{"compound": "face-centered cubic Nb", "method": "WC", "remark": "doubtful: the cell is unstable against strain in DFT", "C11 [GPa]": -19.76, "C12 [GPa]": 278.1, "C44 [GPa]": -61.10}
{"compound": "ZrHf3C3Sn", "space_group": "P3m1", "system": "at 6 GPa", "method": "AM05", "calculated VBM–CBM gap [eV]": 0.00}
{"compound": "ZnO", "space_group": "F-43m", "system": "+3% uniaxial strain along [111]", "method": "PBEsol", "calculated VBM–CBM gap [eV]": 0.52, "measured": "unstrained ZnO (zinc blende, F-43m): band gap = 3.27 eV"}
{"compound": "InAlNSb", "space_group": "Pm", "method": "PBE+D3(BJ)", "E_form [eV/atom]": -0.13}
{"compound": "Zr2N2O", "space_group": "I4/mmm", "method": "GLLB-SC", "calculated E_g (direct) [eV]": 3.699}
{"compound": "ZrV3Si2Ge2", "space_group": "Pm", "method": "r²SCAN", "V/N [Å^3/atom]": 14.9}
{"compound": "Fe3Sn", "space_group": "Fm-3m", "system": "no spin", "method": "PBEsol", "V/N [Å^3/atom]": 12.4, "measured": "Fe3Sn (P63/mmc): volume = 13.98 Å³/atom (diffraction)"}
{"compound": "Zn2Mn3O8", "space_group": "C2/m", "method": "PBEsol", "largest single-site spin moment (m_max) [μB]": 2.427}
{"compound": "Al4P2AsSb", "space_group": "R3m", "method": "r2SCAN+SOC", "min. optical phonon freq. at Γ (imag. as negative) [cm-1]": 54.55}
{"compound": "In2GaAlS6", "space_group": "P-6m2", "system": "at 1 GPa", "method": "PBEsol", "V/N [Å^3/atom]": 20.4}
{"compound": "In2GaN3", "space_group": "P3m1", "method": "PET-OMAD-S (machine-learned potential)", "V/N [Å^3/atom]": 14.1}
{"compound": "In2GaAlO4", "space_group": "P-3m1", "method": "r²SCAN", "E_form [eV/atom]": -2.00}
{"compound": "Cu2PbNP", "space_group": "P4/mmm", "method": "PBE", "V/N [Å^3/atom]": 16.4}
{"compound": "Nb2W2SSe7", "space_group": "P3m1", "system": "at 2 GPa", "method": "GFN1-xTB (tight binding)", "calculated VBM–CBM gap [eV]": 0.00}
{"compound": "PdNiGe", "space_group": "Pmn21", "method": "PBEsol", "a [angstrom]": 3.894, "cell parameter along the b axis [angstrom]": 5.472, "c-axis length [angstrom]": 7.450, "ρ_calc [g cm⁻³]": 9.947, "mean nearest-neighbour distance [angstrom]": 2.437, "measured": "PdNiGe (PbFCl type, P4/nmm): density = 9.74 g/cm³ (X-ray density, X-ray diffraction)"}
{"compound": "MoSeTe", "space_group": "R3m", "system": "-2.4% biaxial strain in the (0001) plane", "method": "PET-OMat-S+D3(BJ) (machine-learned potential)", "V/N [Å^3/atom]": 21.0}
{"compound": "BiVSe4", "space_group": "P-6m2", "method": "PBE+D3(BJ)", "DOS within ~0.2 eV of E_F [states/eV per atom]": 0.527, "spin polarisation in the vicinity of the Fermi level [%]": -7.73, "largest single-site spin moment (m_max) [μB]": 0.993}
{"compound": "PdSeS", "space_group": "P21/c", "system": "-2.4% biaxial strain in the (010) plane", "method": "B3LYP", "calculated E_g (direct) [eV]": 2.062, "measured": "unstrained PdSeS (alloy, Pbca): band gap = 0.65 eV"}
{"compound": "Na2La2Si3O10", "space_group": "I4/mmm", "system": "-2.4% biaxial strain in the (001) plane, other dimensions held", "method": "B3LYP", "calculated E_g (direct) [eV]": 5.555}
{"compound": "eskolaite (Cr2O3)", "system": "+1% biaxial strain in the (0001) plane, other dimensions held", "method": "PBEsol+U", "net magnetization [μB per atom]": 0.00}
{"compound": "Co3Ni2Si10", "space_group": "C2/m", "method": "MACE-MPA-0 (machine-learned potential)", "isotropic shear modulus μ (Hill approximation) [GPa]": 67.93, "Young's modulus (Voigt–Reuss–Hill average) [GPa]": 182.2}
{"compound": "GaAl3Sb4", "space_group": "Pmm2", "system": "at 2 GPa", "method": "LAK", "remark": "doubtful", "DOS within ~0.2 eV of E_F [states/eV per atom]": 0.486}
{"compound": "Mn2PtNi5", "space_group": "P4/mmm", "system": "-1% uniaxial strain along [100]", "method": "PBEsol", "calculated VBM–CBM gap [eV]": 0.00}
{"compound": "Al4C2Ge", "space_group": "R3m", "system": "at 4 GPa", "method": "PBEsol", "calculated VBM–CBM gap [eV]": 0.00}
{"compound": "Mn3NiN", "space_group": "P-4m2", "method": "rSCAN", "net magnetization [μB per atom]": 0.00}
{"compound": "Ca2NbSnO6", "space_group": "P4/mmm", "method": "PBEsol", "E_form [eV/atom]": -2.49}
{"compound": "ScGe2SbS5", "space_group": "P3m1", "system": "+1% biaxial strain in the (0001) plane", "method": "rev-vdW-DF2", "electron effective mass [mₑ]": 0.44}
{"compound": "VHfNbO6", "space_group": "Cm", "method": "PBE", "net magnetization [μB per atom]": 0.22}
{"compound": "Cu2PdSn", "space_group": "Fm-3m", "method": "SevenNet-l3i5 (machine-learned potential)", "C11 [GPa]": 96.06, "C12 [GPa]": 128.1, "C44 [GPa]": 39.24}
{"compound": "LiSbTi2S6", "space_group": "R3", "method": "PBE0", "remark": "doubtful: the k-points may have missed a band edge, or a crossing of bands", "calculated VBM–CBM gap [eV]": 1.71}
{"compound": "rhombohedral GeTe", "system": "-1.5% biaxial strain in the (0001) plane", "method": "HSE06@PBE", "calculated E_g (direct) [eV]": 0.682}
{"compound": "dwornikite (H2NiSO5)", "method": "HSE06", "net magnetization [μB per atom]": 0.22}